Computed values

[CAM-B3LYP] Pb4B2O10S (P2_1/c), on the r2SCAN structure: calculated least direct gap = 7.32 eV [measured: band gap 4.03 eV (monoclinic)]
[PBE0] InI (indium monoiodide) (Cmcm): calculated least direct gap = 2.43 eV
[PBE+D3] KAg11V4O16 (Pbca): calculated least direct gap = 0.83 eV
[r²SCAN0] corundum-type dititanium trioxide (R-3c): calculated least direct gap = 2.79 eV
[vdW-DF-cx] K3CdB5O10 (P21/c): calculated least direct gap = 4.07 eV
[HSE06+D3] MnPSe3 (manganese selenophosphate) (R-3) (remark: D3 may have made this false): calculated least direct gap = 2.43 eV [measured: band gap 2.5 eV]
[r²SCAN-L] C40 CrSi2 (P6222): calculated least direct gap = 0.64 eV [measured: smallest direct gap 0.67 eV (optical absorption)]
[DFT-HSE06] 2H-MoSe2 (P63/mmc), on the r2SCAN+rVV10 structure: calculated least direct gap = 1.82 eV [measured: smallest direct gap 1.69 eV (2H, single crystal, 77 K, A exciton series limit, E perpendicular to c, exciton absorption series)]
[PBEsol-1/2] Nb2Cs3AsSe11 (Cc), on the r2SCAN+rVV10 structure: calculated least direct gap = 1.43 eV
[LC-ωPBE] CsVO3 (Pbcm), on the r2SCAN structure: calculated least direct gap = 10.35 eV
[LC-ωPBE] Ga3SmK3B12S12I (P6_322), on the r2SCAN structure (remark: 4f levels left out): calculated least direct gap = 8.53 eV [measured: optical gap 2.35 eV (diffuse reflectance)]
[HISS] ZrSeS (P3m1), on the r2SCAN+rVV10 structure: calculated least direct gap = 2.48 eV
[HSE06, corrected for spin-orbit coupling] HgBa2S5 (Pnma): calculated least direct gap = 2.71 eV
[HISS] TbInO3 (P63cm), on the r2SCAN structure (remark: 4f levels left out): calculated least direct gap = 4.60 eV
[CAM-B3LYP] triclinic cupric tungstate (P-1), on the r2SCAN structure: calculated least direct gap = 6.70 eV
[G0W0@r²SCAN, plus r²SCAN's shift by spin-orbit coupling] YCd4O10B3 (Cm), on the r2SCAN structure: calculated least direct gap = 4.50 eV
[RPBE] NaMnF3 (Pnma): calculated least direct gap = 2.75 eV
[revPBE] KPb2Cl5 (P21/c): calculated least direct gap = 3.61 eV [measured: band gap 4.79 eV (monoclinic)]
[HSE06 with spin-orbit coupling] Ba3Zr2S7 (P42/mnm), on the r2SCAN+rVV10 structure: calculated least direct gap = 1.65 eV [measured: band gap 1.28 eV (single crystal, 295 K, photoluminescence peak)]
[PBE0] LiAl(PO4)(OH) (P-1): calculated least direct gap = 8.73 eV
[B3LYP] Ce15B8N25 (R-3c): calculated least direct gap = 0.81 eV
[rev-vdW-DF2] Pb5S2I6 (C2/m): calculated least direct gap = 1.72 eV [measured: optical gap 2.0 eV (single crystal, 298 K, approximate value, reflectance)]
[HSEsol] GaSm4SbS9 (Aea2) (remark: 4f levels left out): calculated least direct gap = 3.02 eV [measured: band gap 2.23 eV (orthorhombic)]
[B3LYP] CdSb-type zinc monoarsenide: calculated least direct gap = 1.40 eV